At the PET-OMAD-S (machine-learned potential) level, orthorhombic IrZrSi [Pnma] shows a ΔH_f of -1.17 eV per atom. According to PW91, orthorhombic Ti3W4Ta [Cmmm] has a calculated bandgap energy of 0.00 eV. At the PET-OMAD-S (machine-learned potential) level, orthorhombic MoPAs [Cmc2_1] (+3.6% uniaxial strain along [100]) shows a volume of 15.7 Å³/atom. According to GGA-PBEsol, tetragonal Bi2O2Se [I4/mmm] (+4.5% uniaxial strain along [001], other dimensions held) has an average nearest-neighbour interatomic distance of 2.528 Å, a shortest Se–X distance (X in the first shell) of 3.323 Å and a longest Se–neighbour distance in the first coordination sphere of 3.874 Å. At the GGA-PBE level, tetragonal MgKSb [P4/nmm] (-1.5% biaxial strain in the (110) plane) shows a volume of 32.2 Å³/atom. Experimentally, unstrained MgKSb (P4/nmm) has a volume of 31.65 Å³/atom (diffraction). At the PBE+D3(BJ) level, trigonal V4HfS5Se5 [P3m1] (at 2 GPa) (remark: doubtful) shows a spin polarisation of the electronic states near the Fermi level of 20.30 %. According to PBE0+D3(BJ)-ATM, trigonal ordered In0.25Ga0.75Se0.75S0.25 [P3m1] (+3% uniaxial strain along [1-100]) has a calculated bandgap energy of 1.76 eV. According to PET-OMAD-S+D3(BJ) (machine-learned potential), Bi2TeSe [P3m1] (remark: without LO-TO splitting) has an ω_max(Γ) of 160 cm-1. According to GGA-PBEsol, rhombohedral CdPbSe2 [R-3m] (+3% biaxial strain in the (0001) plane, other dimensions held) (remark: doubtful: the gap is so narrow that the bands may be inverted) has a conduction-band effective mass of 0.18 m_e. According to PET-MAD-S 1.6 (machine-learned potential), tetragonal Zn6MoV [P4/mmm] (+1.6% biaxial strain in the (100) plane) has a volume of 13.9 Å³/atom. At the PET-MAD-S 1.6 (machine-learned potential) level, HgZnSe2 [P3m1] (P3m1 order with 12% unlike pairs) shows a volume of 26.1 Å³/atom. At the GGA-PBE level, tetragonal ordered In0.5Ga0.25Al0.25Sb [P-42m] (remark: doubtful: the k-mesh, or the interpolation on it, may be too coarse) shows a longitudinal wave velocity of the polycrystalline aggregate of 3.626 km/s, an aggregate shear-wave velocity V_S of 1.933 km/s and a Debye temperature derived from elastic moduli of 199.9 K. According to MS2, monoclinic NiPt2CoSi4 [Pm] (on the lattice of CoPt2NiGe4) has an average DOS within approximately ±0.2 eV of the Fermi level of 0.352 states/eV per atom. According to GGA-PBEsol, monoclinic Si7C [Cm] has an average of the 4 shortest interatomic distances from the C site of 2.031 Å. According to PBE+U, monoclinic V3Sr4O10 [C2/m] has a volume of 12.8 Å³/atom. At the GGA-PBE level, orthorhombic PTaO4 [Cmmm] shows a volume of 11.4 Å³/atom. According to GGA-PBEsol, orthorhombic CoRu3 [Pmm2] has a density ρ of 11.95 g/cc, an average nearest-neighbour interatomic distance of 2.565 Å, an a of 2.661 Å, a b of 4.149 Å, a unit cell dimension c of 4.558 Å and an average of the 12 shortest interatomic distances from the Co site of 2.603 Å. At the GGA-PBEsol level, hcp Ag (+2.4% biaxial strain in the (10-10) plane) shows a volume of 17.0 Å³/atom. In experiments on unstrained Ag (P63/mmc), the volume is 17.81 Å³/atom (diffraction). According to SevenNet-0 (machine-learned potential), tetragonal SnInAg6 [P4/mmm] (-2% uniaxial strain along [001]) has a strain energy of 0.752 meV/atom and a uniaxial stress (tension positive) of -0.610 GPa. According to WC, orthorhombic Ni4PdPtFe2 [Pmmm] (+2% biaxial strain in the (001) plane) has a net spin moment of 1.18 Bohr magnetons per atom. At the PET-MAD-S 1.6 (machine-learned potential) level, HfTiN [Cmmm] (-1% biaxial strain in the (100) plane) shows a strain energy of 3.981 meV/atom and an average of the two in-plane principal stresses (tension taken as positive) of -4.678 GPa. At the optB88-vdW level, monoclinic ScLuSi2O7 [C2] shows a hole eff. mass (directional harmonic avg.) of 2.646 m_e. At the GGA-PBE level, orthorhombic ordered InAs0.625Sb0.375 [Pmm2] (Pmm2 order with 54% unlike pairs) shows an energy per atom referenced to the Pm atomic arrangement of -1.339 meV/atom. According to r²SCAN, Ba2TiSnO6 [P4/mmm] (+2% biaxial strain in the (110) plane) has a strain energy of 9.863 meV/atom and an average of the two in-plane principal stresses (tension taken as positive) of 5.982 GPa. According to GGA-PBE, rhombohedral YKSTe [R3m] has a volume of 30.8 Å³/atom. According to GGA-PBEsol, rock-salt PbSe has a Voigt-Reuss-Hill Poisson ratio ν_VRH of 0.263, a longitudinal wave velocity of the polycrystalline aggregate of 3.352 km/s, an aggregate shear-wave velocity V_S of 1.899 km/s and a Debye temperature derived from elastic moduli of 206.1 K. In experiments on it, the Poisson's ratio is 0.291 (isotropic average of measured elastic constants), the longitudinal speed of sound is 3200 m/s (300 K, ultrasonic pulse-echo), the transverse speed of sound is 1750 m/s (300 K, ultrasonic pulse-echo) and the Debye temperature is 138 K (cubic, single crystal). According to r²SCAN, tetragonal NbScSr2O6 [I4/m] (+3% uniaxial strain along [100]) (remark: doubtful) has a hole eff. mass (directional harmonic avg.) of 1.977 m_e. According to LDA, hexagonal-diamond Ge [P6_3/mmc] (+0.5% uniaxial strain along [11-20]) (remark: without LO-TO splitting) has an ω_max(Γ) of 297 cm-1. In experiments on unstrained Ge (4-layer polytype, P63/mmc), the highest zone-centre phonon is 299 cm⁻¹ (powder, Raman). At the GGA-PBE level, orthorhombic Ga3P2As [Imm2] shows a bulk modulus of 71 GPa. At the GGA-PBE level, MgZnSSe [Pmm2] shows a ΔH_f of -1.03 eV per atom. According to r²SCAN+rVV10, monoclinic PdZrS4 [P2/m] (-1.2% biaxial strain in the (100) plane) (remark: without LO-TO splitting) has an ω_max(Γ) of 343 cm-1. At the PBE+D3(BJ) level, hexagonal SbNbP2Cl2 [P-6m2] (at 1 GPa) shows an a of 3.678 Å, a unit cell dimension c of 11.77 Å, a density ρ of 4.186 g/cc, an average nearest-neighbour interatomic distance of 2.651 Å, a shortest Cl–X distance (X in the first shell) of 2.901 Å and a longest Cl–neighbour distance in the first coordination sphere of 2.901 Å.